rhombohedral Ge$_3$Si$_7$ (space group #160), at a pressure of 1.5 GPa; Tersoff (force field); volume per atom: 20 Å^3/atom
tetragonal NbTiO$_4$ (space group #119); MACE-MPA-0 (machine-learned potential); volume per atom: 13 Å^3/atom
L12 MnPt$_3$ (space group #221); WC; volume per atom: 15 Å^3/atom [experiment: volume = 14.83 Å³/atom (diffraction)]
LiAlO2 (space group R3m); DFT-PBE; volume per atom: 9 Å^3/atom [experiment: LiAlO2 (P41212): volume = 10.52 Å³/atom (diffraction)]
A15 Nb$_3$Rh; PET-OMAD-S (machine-learned potential); volume per atom: 17 Å^3/atom [experiment: volume = 16.73 Å³/atom (diffraction)]
orthorhombic CsKCl$_2$ (space group #63); DFT-PBEsol; volume per atom: 35 Å^3/atom
tetragonal HfTaC$_2$ (space group #115), (100) biaxial strain, ε = -2%; vdW-DF; volume per atom: 15 Å^3/atom
monoclinic Ga$_2$Al$_2$SbAs$_3$ (space group #8), (010) biaxial strain, ε = +1.5%; MACE-MPA-0 (machine-learned potential); volume per atom: 25 Å^3/atom